At the GGA-PBEsol level, orthorhombic HfNb4N5 (space group Immm) (pressure: 10 GPa) shows a cell volume per atom of 10.4 A^3/atom. Measurements on MgB2 (P6/mmm) find a volume of 9.68 Å³/atom (diffraction). At the PET-OMAD-S (machine-learned potential) level, AlB2-type MgB2 shows a cell volume per atom of 9.5 A^3/atom. According to GGA-PBEsol, orthorhombic PdAuAg2 (space group Pmm2) (-2% equibiaxial strain in (001)) has a cell volume per atom of 15.8 A^3/atom. At the CHGNet 0.3.0 (machine-learned potential) level, monoclinic Hf2TiMoO8 (space group P2) shows a cell volume per atom of 13.4 A^3/atom. As measured, unstrained GeHfO4 (I41/a) has a volume of 10.34 Å³/atom (diffraction). According to GGA-PBEsol, monoclinic GeHfO4 (space group P2_1/m) ([100] axis strained uniaxially by -1.5%) has a cell volume per atom of 17.2 A^3/atom. At the GFN1-xTB (tight binding) level, orthorhombic ordered W0.25Mo0.75Se2 (space group Pmm2) ([100] axis strained uniaxially by +2.25%) (remark: doubtful: it relaxed to a cell whose proportions differ from the given one's by over 8%) shows a cell volume per atom of 20.1 A^3/atom. As measured, LiAg (Pm-3m) has a volume of 15.90 Å³/atom (diffraction). According to WC, B2 LiAg has a cell volume per atom of 15.0 A^3/atom. At the vdW-DF-cx level, MgZn5O6 (space group Cm) shows a cell volume per atom of 12.0 A^3/atom. At the GGA-PBE level, rhombohedral Zr3CN (space group R3c) (+3.6% equibiaxial strain in (0001)) shows a cell volume per atom of 15.8 A^3/atom. At the GGA-PBEsol level, tetragonal In2Cu (space group I4/mcm) (pressure: 20 GPa) shows a cell volume per atom of 16.1 A^3/atom. According to GGA-PBE, PbGeCO (space group R3m) has a cell volume per atom of 16.8 A^3/atom. At the GGA-PBE level, monoclinic NiAg2Hg (space group C2/m) (-0.8% equibiaxial strain in (100)) shows a cell volume per atom of 16.9 A^3/atom. According to GGA-PBE, trigonal InVC2 (space group P3m1) (P3m1-ordered, unlike-pair fraction 20%) has a cell volume per atom of 14.0 A^3/atom. According to GGA-PBEsol, CuAu-ordered Ga0.5Al0.5N has a cell volume per atom of 10.9 A^3/atom. At the PBE+D3(BJ) level, trigonal WMoS3Te (space group P3m1) shows a cell volume per atom of 18.9 A^3/atom. According to MACE-MPA-0 (machine-learned potential), orthorhombic La2YAl3O9 (space group Cmmm) (+2% equibiaxial strain in (001)) has a cell volume per atom of 11.1 A^3/atom. At the PET-MAD-S 1.6 (machine-learned potential) level, tetragonal K2TaBiO6 (space group P4/mmm) shows a cell volume per atom of 13.7 A^3/atom. Measurements on unstrained SrTiO3 (Pm-3m) find a volume of 11.91 Å³/atom (diffraction). According to GGA-PBE, orthorhombic SrTiO3 (space group Imma) (-0.8% equibiaxial strain in (001)) has a cell volume per atom of 12.1 A^3/atom. At the GGA-PBEsol level, Sc2InGaO6 (space group R3) shows a cell volume per atom of 11.3 A^3/atom. According to PET-OMAD-S (machine-learned potential), Sn2GeTe3 (space group P-3m1) (-1.2% uniaxial strain along [1-100]) has a cell volume per atom of 29.0 A^3/atom. At the PET-MAD-S 1.6 (machine-learned potential) level, rhombohedral ordered Si0.5Ge0.25Sn0.25 (space group R3m) ([1-100] axis strained uniaxially by +0.8%) shows a cell volume per atom of 24.5 A^3/atom. At the GGA-PBEsol level, orthorhombic ordered Hf0.5Ti0.5O2 (space group Pmmn) (pressure: 8 GPa) shows a cell volume per atom of 9.9 A^3/atom. According to GGA-PBEsol, trigonal NbMo2 (space group P-3m1) has a cell volume per atom of 16.4 A^3/atom. According to r²SCAN, orthorhombic YSc2Ga2N5 (space group Imm2) ([001] axis strained uniaxially by -1.6%) has a cell volume per atom of 11.3 A^3/atom.